Mg2HfZrN4 [P2/m] (+2.4% biaxial strain in the (010) plane) was studied in DSH, where its calculated band gap equals 2.2 eV.

Within HSE06 hybrid DFT, Hf3Ta2NbC6 [P-3m1] (on the lattice of Ti3Ta2NbC6) is found to have a calculated band gap of 0.0 eV.

B3N2P [#44] (+3.6% equibiaxial strain in (100)) was studied in r2SCANh, where its calculated band gap equals 1.1 eV.

Within DFT (PBEsol), Ga3Al3P2Bi4 [#156] is found to have a calculated band gap of 0.0 eV.

Within HSE06 hybrid DFT, SrCaAg2P2 [P-3m1] is found to have a calculated band gap of 0.9 eV.

Ga6N2P3As [P3m1] (+3% biaxial strain in the (0001) plane) was studied in r2SCAN+rVV10+SOC, where its calculated band gap equals 0.0 eV.

Sr2BeAs2 [Cmc21] was studied in HSE06 hybrid DFT (remark: doubtful), where its calculated band gap equals 0.3 eV.

Within LDA+U, SrEuIr4Ge4 [Cmmm] is found to have a calculated band gap of 0.0 eV.

Within HISS, ScHfZnSn [P4mm] is found to have a calculated band gap of 0.0 eV.

BeZnSeTe [P3m1] (at 1 GPa) was studied in DD-RSH-CAM, where its calculated band gap equals 2.7 eV.

Within evGW@r2SCAN, Cd2Zn3O5 [#8] is found to have a calculated band gap of 1.6 eV. Experimentally, Cd0.4Zn0.6O (alloy, wurtzite, P63mc) has an optical gap of 2.95 eV (direct, electrodeposited polycrystalline film, optical transmission).

Within TASK, CsNaMoCl6 [#149] (+2.4% (0001) biaxial strain, out-of-plane dimension fixed) (remark: doubtful: the run may have ended in a false, metastable or unconverged electronic or spin state) is found to have a calculated band gap of 0.0 eV.

Within DD-RSH-CAM, Mg4SiGeO8 [#156] is found to have a calculated band gap of 8.2 eV.

Within HSE06 hybrid DFT, La2ScAg [#99] is found to have a calculated band gap of 0.0 eV.

SnSe2 [#140] was studied in rMS-RPBEl, where its calculated band gap equals 0.0 eV. Experimentally, SnSe2 (P-3m1) has a band gap of 1.02 eV.

Within HSE06 hybrid DFT, ScZrN2 [#166] is found to have a calculated band gap of 0.0 eV.

Within HSEsol, Sr2CuZn [#160] is found to have a calculated band gap of 0.0 eV.

Within DFT (PBEsol), Cs3WO3F3 [#146] is found to have a calculated band gap of 4.6 eV.

Within PBEsol+U+SOC, Gd2In [#194] is found to have a calculated band gap of 0.0 eV.

Na2LaBiS4 [P2/m] (+1.5% uniaxial strain along [100]) was studied in HSE06 hybrid DFT, where its calculated band gap equals 2.6 eV.

Within HSE06 hybrid DFT, AgInSe [#63] (keeping the KInSe lattice) is found to have a calculated band gap of 0.0 eV.

Zr4V4Sn3Ge [#107] was studied in HSE12s, where its calculated band gap equals 0.0 eV.

Within LC-ωPBE, Pb4SeTe3 [#123] is found to have a calculated band gap of 4.7 eV.

Within DFT (PBEsol), BaCaBiH [#187] is found to have a calculated band gap of 0.5 eV.

Within HSEsol+SOC, TiMoNi2Zn2 [#164] is found to have a calculated band gap of 0.0 eV.

Within HSE06 hybrid DFT, Na3Li2I5 [Imm2] is found to have a calculated band gap of 4.4 eV.

YNiAgZn [#160] was studied in DFT-LDA, where its calculated band gap equals 0.0 eV.

Mg2Al3InO8 [#8] was studied in HSE06 hybrid DFT, where its calculated band gap equals 5.2 eV.

Hf4GaPbAs6 [#121] was studied in DFT-LDA, where its calculated band gap equals 0.0 eV.

Ca2MgS3 [#164] was studied in M06-2X, where its calculated band gap equals 5.9 eV.

BaY2O2 [#139] was studied in HISS, where its calculated band gap equals 0.0 eV.

wolframite-type MgWO4 (-1% equibiaxial strain in (001)) was studied in r2SCAN meta-GGA, where its calculated band gap equals 3.8 eV. When unstrained MgWO4 (wolframite, monoclinic, P2/c) is measured, the band gap is 4.06 eV.